{"compound": "La3Ag2Al7", "space_group": "R-3m", "method": "HSEsol", "density of states within about 0.4 eV of the Fermi level [states/eV per atom]": 0.330}
{"compound": "LaNi2Al5", "space_group": "Immm", "method": "HSE06", "density of states within about 0.4 eV of the Fermi level [states/eV per atom]": 0.272}
{"compound": "Nb2Pt3S6Se4", "space_group": "P3m1", "system": "neutral platinum-on-sulfur antisite defect (site 3 of 6), 45-atom host supercell", "method": "LDA", "density of states within about 0.4 eV of the Fermi level [states/eV per atom]": 0.344}
{"compound": "Ta2Ru3Pd3", "space_group": "Pmmm", "method": "mBEEF", "density of states within about 0.4 eV of the Fermi level [states/eV per atom]": 0.616}
{"compound": "TiIr2Cu", "space_group": "P4/mmm", "method": "r2SCAN+rVV10", "density of states within about 0.4 eV of the Fermi level [states/eV per atom]": 0.705}
{"compound": "Ir7Al", "space_group": "Fm-3m", "system": "neutral iridium-on-aluminum antisite defect, 32-atom host supercell", "method": "r²SCAN", "density of states within about 0.4 eV of the Fermi level [states/eV per atom]": 0.750}
{"compound": "CrIr3", "space_group": "Pm-3m", "system": "Ni substituting for Ir, 4.17% Ni", "method": "r²SCAN", "density of states within about 0.4 eV of the Fermi level [states/eV per atom]": 0.716, "spin polarisation near the Fermi level [%]": 33.95, "net spin moment of the cell [μB]": 11.59, "largest spin moment on one atom [μB]": 2.400}
{"compound": "Be17Hf2", "space_group": "R-3m", "system": "hafnium-site tantalum, 1 in every 4 substituted", "method": "PBEsol", "density of states within about 0.4 eV of the Fermi level [states/eV per atom]": 0.160}
{"compound": "CaLa4Te5", "space_group": "I4/m", "system": "neutral nitrogen at an interstitial site, 30-atom host supercell", "method": "SOGGA", "density of states within about 0.4 eV of the Fermi level [states/eV per atom]": 0.524}
{"compound": "Zr4RhCo", "space_group": "I422", "method": "PBEsol", "density of states within about 0.4 eV of the Fermi level [states/eV per atom]": 1.246}
{"compound": "cubic Laves phase lanthanum dialuminide", "method": "PBEsol", "density of states within about 0.4 eV of the Fermi level [states/eV per atom]": 0.632}
{"compound": "TaCu3", "space_group": "P4/mmm", "system": "copper-site silver (13-fold site), 1 in every 24 substituted", "method": "OFR2", "density of states within about 0.4 eV of the Fermi level [states/eV per atom]": 0.599}
{"compound": "L12 TiPt3", "space_group": "Pm-3m", "system": "Li substituting for Pt, 1 in 24", "method": "r2SCAN+rVV10", "density of states within about 0.4 eV of the Fermi level [states/eV per atom]": 0.740}
{"compound": "VPdNi4", "space_group": "F-43m", "system": "neutral vacant vanadium site, 24-atom host supercell", "method": "PBEsol", "density of states within about 0.4 eV of the Fermi level [states/eV per atom]": 1.334}
{"compound": "Mn2Ga5", "space_group": "P4/mbm", "method": "HSE06", "density of states within about 0.4 eV of the Fermi level [states/eV per atom]": 0.348, "spin polarisation near the Fermi level [%]": -12.91, "largest spin moment on one atom [μB]": 3.743, "expt.": "ordered moment 1.777 μB (for Mn, neutron diffraction)"}
{"compound": "Ca2RhAgN", "space_group": "P4/mmm", "system": "neutral Rh vacancy, 30-atom cell", "method": "PBEsol", "density of states within about 0.4 eV of the Fermi level [states/eV per atom]": 0.410}